Simulation summary

As measured, unstrained AlRu (Pm-3m) has a volume of 13.39 Å³/atom (diffraction).
Q: What does DFT-PBEsol give for B2 AlRu (uniaxial [111] strain of -1.5%)?
A: The average volume per atom is 13.1 Å^3/atom.

Q: What does DFT-r2SCAN give for Ga2In2SbAs3 (space group Cm, No. 8)?
A: The average volume per atom is 27.0 Å^3/atom.

Q: What does BEEF-vdW give for SnNiSrGe2 (space group I4mm, No. 107)?
A: The average volume per atom is 21.9 Å^3/atom.

Q: What does DFT-PBEsol give for SrCaLa4In2N2 (space group I4/mmm) (+2.4% uniaxial strain along [110])?
A: The average volume per atom is 26.2 Å^3/atom.

When KNaTe (Pnma) is measured, the volume is 33.78 Å³/atom (diffraction).
Q: What does MACE-MPA-0 (machine-learned potential) give for KNaTe (space group P-62m, No. 189)?
A: The average volume per atom is 36.1 Å^3/atom.

Task: estimate the MS1 result for Li2NaBrI2 (space group I4/mmm, No. 139) (under 3 GPa).
Answer: average volume per atom 24.3 Å^3/atom

Q: What does PET-MAD-S 1.6 (machine-learned potential) give for RhPtB2 (space group I-4m2, No. 119) (under 4.5 GPa)?
A: The average volume per atom is 13.0 Å^3/atom.

Measurements on Lu (P63/mmc) find a volume of 29.69 Å³/atom (diffraction).
Q: What does MS2 give for Lu (space group P63/mmc)?
A: The average volume per atom is 28.1 Å^3/atom.

Task: estimate the MS0 result for zinc-blende SiGe (space group F-43m, No. 216).
Answer: average volume per atom 21.2 Å^3/atom

Q: What does r2SCAN+SOC give for Ca2InGaN2 (space group P4mm) (at 6 GPa)?
A: The average volume per atom is 16.0 Å^3/atom.

Q: What does PET-MAD-S 1.6 (machine-learned potential) give for GaAlB3N5 (space group R3m) (at 10 GPa)?
A: The average volume per atom is 7.6 Å^3/atom.

Q: What does HSE03 give for BaSc2Y (space group P4/mmm)?
A: The average volume per atom is 34.7 Å^3/atom.